First-principles data

Calculations on Y3RuGa3 in C2/m, monoclinic with r²SCAN yield a ⟨q_Bader⟩(Y) of 1.60 e, a ⟨q_Bader⟩(Ru) of -1.36 e and a ⟨q_Bader⟩(Ga) of -1.15 e.
Calculations on C4H4ClN3 in Cmce, orthorhombic with r2SCAN+rVV10 yield a cell volume per atom of 10.3 A^3/atom. When C4H4ClN3 (Cmce) is measured, the volume is 11.19 Å³/atom (293 K, diffraction).
Calculations on MgInBi2 in P4/mmm with r2SCAN+rVV10 yield a L* (CIELAB colour) of 87, an a* of 1, a CIE 1976 b* coordinate of 0.00 and a chroma C* of 1.
With r²SCAN, we obtain for MgAg4Zn2Ga2 in C2/m an absorptive part of the interband relative permittivity at 0.5 eV of 89, an absorptive part of the interband relative permittivity at 0.75 eV of 68, an absorptive part of the interband relative permittivity at 1 eV of 55, an absorptive part of the interband relative permittivity at 1.25 eV of 45, an absorptive part of the interband relative permittivity at 1.5 eV of 37 and an absorptive part of the interband relative permittivity at 2 eV of 24.
Calculations on Yb5Re2O12 in C2/m with r²SCAN yield a ρλ product along the least favorable axis of 399 ×10⁻¹⁶ Ω m² and a charge-current spin polarization P_j of -99 %.
With r²SCAN, we obtain for HfNiRhIr in Pmmm, orthorhombic a Hf 5d partial density of states at the Fermi level per eV per Hf atom of 0.23, a Ni 3d partial density of states at the Fermi level per eV per Ni atom of 0.80, a Rh 4d partial density of states at the Fermi level per eV per Rh atom of 0.85 and an Ir 5d partial density of states at the Fermi level per eV per Ir atom of 0.86.
Calculations on CeRh2Sn in Amm2, orthorhombic with r²SCAN yield a real part of the dielectric constant at a wavelength of 633 nm of 13 and an imaginary part of the relative permittivity at 633 nm of 29.
With r²SCAN, we obtain for Ti8Co2PdSb4 in I-42m, tetragonal a cell volume per atom of 17.6 A^3/atom.
Calculations on Ti3VIn2C2 in P3m1 with r²SCAN yield a cell volume per atom of 14.6 A^3/atom.
With r²SCAN, we obtain for SrLa2P2N6 in P-1, triclinic an effective mass of electrons at an angle of 18° to [111] of 0.39 m_e, an effective mass of electrons at an angle of 14° to [11−1] of 0.75 m_e and an electron effective mass at 21° from the b axis of 1.3 m_e.
Calculations on Sr2MgAu4Al3 in P-4m2, tetragonal with r²SCAN yield a nearest-neighbour bond length d(Au–Al) of 2.56 Å, a nearest-neighbour bond length d(Mg–Au) of 2.69 Å and a nearest-neighbour bond length d(Sr–Au) of 3.42 Å.
With r²SCAN, we obtain for NbNi5 in F-43m, cubic a J_s of 0.12 T and a P(E_F) of -12 %.
With r²SCAN, we obtain for Gd3BiO7 in P-1, triclinic an elastic stiffness C24 of 1.8 GPa, an elastic stiffness C25 of 0.0 GPa, an elastic stiffness C26 of 8.2 GPa, an elastic stiffness C34 of 7.8 GPa, an elastic stiffness C35 of -9.0 GPa and an elastic stiffness C36 of 6.4 GPa.
Calculations on Ba2SiN2 in Cmce, orthorhombic with r²SCAN yield a ⟨V_Bader⟩(Ba) of 26.1 Å³, a ⟨V_Bader⟩(Si) of 17.5 Å³ and a ⟨V_Bader⟩(N) of 19.6 Å³.
With r²SCAN, we obtain for Sr2ZnGe3 in Fmmm, orthorhombic an electric field gradient V_zz at Zn of 3.42 ×10²¹ V/m², a Zn quadrupolar asymmetry parameter η_Q of 0.04, a magnitude of the Zn quadrupole coupling constant of 10.1 MHz and a highest pure quadrupole resonance frequency of zinc of 3.03 MHz.
Calculations on Cu2Ga2Te3Se in C2, monoclinic with r2SCAN+rVV10 yield an electron effective mass m_n* (density of states) of 0.086 m_e, an effective density of states for electrons at T = 300 K of 6.3e+17 per cm³, an energy separation to the next conduction band of 0.91 eV, an effective mass of a hole (m*_h) of 0.47 m_e, a density of states effective mass of holes of 0.67 m_e and an effective density of states in the valence band at 300 K of 1.4e+19 per cm³.
With r²SCAN, we obtain for Ba4RhIn in C2/c, monoclinic a ⟨q_Bader⟩(Ba) of 0.90 e, a ⟨q_Bader⟩(Rh) of -1.57 e and a ⟨q_Bader⟩(In) of -2.05 e.
Calculations on Y4NiIr3 in Pmmm, orthorhombic with r²SCAN yield a bulk elastic modulus of 125 GPa.
Calculations on Zr5Ru4Zn in P4/mmm, tetragonal with r²SCAN yield a density of states at the Fermi level of 0.19 per eV per atom.
Calculations on Y2ZnSi2 in P4/mbm, tetragonal with r²SCAN yield a ⟨V_Bader⟩(Y) of 16.1 Å³, a ⟨V_Bader⟩(Zn) of 21.2 Å³ and a ⟨V_Bader⟩(Si) of 24.0 Å³.
Calculations on C4H6ClN3Zn in P21/c with r2SCAN+rVV10 shifted to the HSE06 gap yield a principal refractive index at 589 nm (38° from a) of 1.64, a refractive index at 589 nm for light polarized along b of 1.67 and a n (λ = 589 nm, E at 47° to c) of 1.75.
With r2SCAN+rVV10 shifted to the HSE06 gap, we obtain for Ga2AlSb3 in I-4m2, tetragonal a long-wavelength refractive index of 3.49, an ε_∞ of 12.2, a RI at 589 nm of 4.54, a long-wavelength Δn of 0.000, a birefringence Δn at 589 nm of 0.007 and a direct absorption onset at α = 1 μm⁻¹ of 1.25 eV.
Calculations on CrVO4 in C2/m, monoclinic with r2SCAN+U yield a ⟨V_Bader⟩(Cr) of 7.5 Å³, a ⟨V_Bader⟩(V) of 6.7 Å³ and a ⟨V_Bader⟩(O) of 13.2 Å³.
With r²SCAN, we obtain for LiInS2 in Pna21 an elastic stiffness C44 of 16.7 GPa, an elastic stiffness C55 of 15.0 GPa and an elastic stiffness C66 of 18.0 GPa.